Calculated properties

| crystal | symmetry | system | theory | remark | result | observed |
|---|---|---|---|---|---|---|
| Mg2O4V | Fd-3m | spins ferromagnetic | LAK | doubtful | spin polarization near EF 100 % | - |
| N3V2Zr | C2/m | - | PBE | doubtful | spin polarization near EF 3.75 % | - |
| HfMnGe | P-62m | +1.5% uniaxial strain along [0001] | PBEsol | doubtful | spin polarization near EF -22.87 %; maximum site-projected spin moment 2.153 μB | - |
| CoMoSi | F-43m | - | revPBE | doubtful | spin polarization near EF 48.70 % | - |
| K2AgCoF6 | Fm-3m | - | r2SCAN | - | spin polarization near EF -68.55 %; maximum site-projected spin moment 2.945 μB | - |
| H2CoO2 | P-3m1 | -0.8% biaxial strain in the (0001) plane | rev-vdW-DF2 | - | spin polarization near EF -99.88 %; maximum site-projected spin moment 2.610 μB; strain-induced change in total energy 0.355 meV atom⁻¹; avg. in-plane stress (+ = tension) -1.320 GPa | - |
| FeO6RuTi2 | R3 | - | PBE | - | spin polarization near EF -99.28 %; maximum site-projected spin moment 3.337 μB | - |
| DyFePd4 | P-6m2 | on the lattice of DyFeNi4 | PBEsol | - | spin polarization near EF -57.68 %; maximum site-projected spin moment 4.673 μB | - |
| Ba2MoNiSe6 | Fm-3m | at 6 GPa | PBE | doubtful | spin polarization near EF 19.90 %; maximum site-projected spin moment 0.965 μB | - |
| Fe2Co3Ag3 | P4mm | +0.75% uniaxial strain along [001] | PBEsol | doubtful | spin polarization near EF -51.25 % | - |
| Nd2O2Sb | I4/mmm | +2% biaxial strain in the (110) plane | PBE | - | spin polarization near EF 91.41 %; maximum site-projected spin moment 2.915 μB | - |
| GaMn3 | Pm-3n | - | PBEsol | not the ground state | spin polarization near EF 30.64 %; maximum site-projected spin moment 0.352 μB | GaMn3 (I4/mmm): ordered moment = 3 μB (powder, for Mn, neutron diffraction) |
| CoFe2Ni2Pd3 | Pmmm | - | LDA | - | spin polarization near EF -54.63 %; maximum site-projected spin moment 2.853 μB | - |
| FeLi2O3 | C2/m | +2% biaxial strain in the (001) plane, other dimensions held | vdW-DF | doubtful: the average over energy may be far from the value at the Fermi level itself, and can even change the other way | spin polarization near EF -99.74 % | - |
| Mg2CuZnO4 | P4/mmm | on the lattice of Mg2CdZnO4 | r2SCAN | doubtful | spin polarization near EF -44.00 %; maximum site-projected spin moment 0.604 μB | - |
| Ce2BiO2 | I4/mmm | +3% biaxial strain in the (100) plane | SCAN | - | spin polarization near EF 75.97 %; maximum site-projected spin moment 0.743 μB | - |
| NiO | Fm-3m | - | PBE | not the ground state; doubtful | spin polarization near EF 9.08 %; shear modulus (VRH average) 50.18 GPa; VRH Young's modulus 136.9 GPa; elastic constant C11 221.7 GPa; elastic constant C12 141.9 GPa; elastic constant C44 58.50 GPa | shear modulus = 90.77 GPa (single crystal, 298 K), Young's modulus = 231.9 GPa (single crystal, 298 K), C11 = 270 GPa, C12 = 125 GPa (NaCl-type, 296 K), C44 = 110 GPa |
| Ba2CuMoSe6 | I4/m | - | PBEsol | - | spin polarization near EF 81.12 %; maximum site-projected spin moment 1.064 μB | - |
| MoO6Sr2W | Fm-3m | - | LDA+U | doubtful | spin polarization near EF -99.87 % | - |
| Co6Ga2Mn3Sn | P-3m1 | -3.6% uniaxial strain along [0001], other dimensions held | PBEsol | doubtful: the average over energy may be far from the value at the Fermi level itself, and can even change the other way | spin polarization near EF 60.69 % | - |
| Ag3Ti | Pm-3m | - | PBEsol | - | spin polarization near EF 53.40 %; shear modulus (VRH average) 19.84 GPa; VRH Young's modulus 56.25 GPa; elastic constant C44 45.62 GPa | - |
| CoTi | Pm-3m | - | PBEsol | not the ground state | spin polarization near EF 16.32 %; shear modulus (VRH average) 52.61 GPa; VRH Young's modulus 143.6 GPa; elastic constant C11 228.0 GPa; elastic constant C12 150.8 GPa; elastic constant C44 64.73 GPa | shear modulus = 54 GPa, Young's modulus = 143 GPa, C11 = 203 GPa (rectangular parallelepiped resonance), C12 = 129 GPa (rectangular parallelepiped resonance), C44 = 68 GPa (rectangular parallelepiped resonance) |
| CdNi3O4 | Pm-3m | +0.5% uniaxial strain along [111] | PBE | doubtful | spin polarization near EF -60.42 %; maximum site-projected spin moment 1.662 μB | - |
| Se4SnV | - | two-dimensional structure, +1% uniaxial strain along a shortest lattice vector | PBEsol | doubtful | spin polarization near EF 45.25 %; maximum site-projected spin moment 0.762 μB | - |